alpha-AgF₂, (001) plane strained biaxially by +2% by r²SCAN+D3(BJ) → density of states within about 0.4 eV of the Fermi level 0.472 states/eV per atom, energy relative to the unstrained cell 3.738 meV/atom, mean in-plane stress, positive in tension 2.556 GPa
trigonal IIn₂P (space group P3m1, no. 156) by LDA → density of states within about 0.4 eV of the Fermi level 0.213 states/eV per atom
trigonal Pt₃Se₁₀Ti₂ (space group P3̄m1, no. 164), (0001) plane strained biaxially by -2.4% by GFN1-xTB (tight binding) → density of states within about 0.4 eV of the Fermi level 0.857 states/eV per atom, energy relative to the unstrained cell 5.401 meV/atom, mean in-plane stress, positive in tension -1.671 GPa
monoclinic Nb₂O₈TiV (space group Cm, no. 8), +1.5% uniaxial deformation along [001], cell otherwise fixed by GGA-PBE → density of states within about 0.4 eV of the Fermi level 0.399 states/eV per atom, spin polarisation near the Fermi level 53.26 %, largest spin moment on one atom 1.717 μB
hexagonal N₂NbTa (space group P6̄, no. 174) by GGA-PBE → density of states within about 0.4 eV of the Fermi level 0.088 states/eV per atom, energy relative to the P-62m order -1.256 meV/atom
TiZr2MoB8 (space group Pmmm) by WC → density of states within about 0.4 eV of the Fermi level 0.252 states/eV per atom
hexagonal MoSe₈Sn₃ (space group P6̄m2, no. 187) by RPBE → density of states within about 0.4 eV of the Fermi level 0.462 states/eV per atom
Fe3Ni3Se8 (space group C2/m), -4.5% biaxial strain in the (001) plane, other dimensions held by optB88-vdW → density of states within about 0.4 eV of the Fermi level 0.730 states/eV per atom, spin polarisation near the Fermi level -9.28 %, largest spin moment on one atom 0.597 μB
hexagonal Fe₆Ge₆Zr (space group P6/mmm, no. 191) by TPSS → density of states within about 0.4 eV of the Fermi level 0.741 states/eV per atom, spin polarisation near the Fermi level -14.52 %, largest spin moment on one atom 2.060 μB [experimental value: ordered moment = 1.96 μB (for Fe, 2 K, powder neutron diffraction)]
monoclinic C₂GeSi₉ (space group Pm, no. 6), +2% uniaxial deformation along [100], cell otherwise fixed by PBE+D3 → density of states within about 0.4 eV of the Fermi level 0.092 states/eV per atom
trigonal Al₆C₁₀Hf₃Ti₃ (space group P3̄m1, no. 164) by r²SCAN → density of states within about 0.4 eV of the Fermi level 0.108 states/eV per atom
trigonal As₃In₆P₂Sb (space group P3m1, no. 156), (0001) plane strained biaxially by +1% by r²SCAN → density of states within about 0.4 eV of the Fermi level 0.423 states/eV per atom, energy relative to the unstrained cell 1.453 meV/atom, mean in-plane stress, positive in tension 1.029 GPa
AuAg9In2 (space group Cmmm), +3.38% shear strain between [001] and [010] by LDA → density of states within about 0.4 eV of the Fermi level 0.295 states/eV per atom
orthorhombic Mg₁₄SbSn (space group Amm2, no. 38), (001) plane strained biaxially by -2.4% by LDA → density of states within about 0.4 eV of the Fermi level 0.423 states/eV per atom
hexagonal BaPt₁₀Sr (space group P6/mmm, no. 191), (0001) plane strained biaxially by -1% by GGA-PBEsol → density of states within about 0.4 eV of the Fermi level 0.736 states/eV per atom
hexagonal NbSSe (space group P6̄m2, no. 187), P6̄m2-type order, 35% pairs of dissimilar atoms by GFN1-xTB (tight binding) → density of states within about 0.4 eV of the Fermi level 1.032 states/eV per atom, energy relative to the P3m1 order -2.040 meV/atom
trigonal CNTiW (space group P3, no. 143), pressure: 2.5 GPa by WC → density of states within about 0.4 eV of the Fermi level 0.352 states/eV per atom
trigonal C₃NbSi₂ (space group P3m1, no. 156) by LDA → density of states within about 0.4 eV of the Fermi level 0.305 states/eV per atom
trigonal Hf₃N₆Nb₂Zr (space group P3m1, no. 156), (0001) plane strained biaxially by -3% by rSCAN → density of states within about 0.4 eV of the Fermi level 0.311 states/eV per atom
Ga8N5As3 (space group P3m1), on the lattice of Ga8N5P3 by rev-vdW-DF2 → density of states within about 0.4 eV of the Fermi level 0.213 states/eV per atom
orthorhombic FeGeSn (space group Ima2, no. 46), ferromagnetic by GGA-PBE → density of states within about 0.4 eV of the Fermi level 0.587 states/eV per atom, spin polarisation near the Fermi level -22.01 %, largest spin moment on one atom 1.546 μB
hexagonal B₄CeCo₆Y (space group P6/mmm, no. 191), (0001) plane strained biaxially by +3% by GGA-PBEsol → density of states within about 0.4 eV of the Fermi level 0.686 states/eV per atom, mean in-plane stress, positive in tension 9.688 GPa
Co5Ni2SiGe3 (space group P-6m2) by GGA-PBE → density of states within about 0.4 eV of the Fermi level 0.850 states/eV per atom, spin polarisation near the Fermi level -25.58 %, largest spin moment on one atom 0.889 μB
tetragonal CdPb₃Te₄ (space group I4/mmm, no. 139) by GGA-PBEsol → density of states within about 0.4 eV of the Fermi level 0.261 states/eV per atom, energy relative to the P4/mmm order -2.409 meV/atom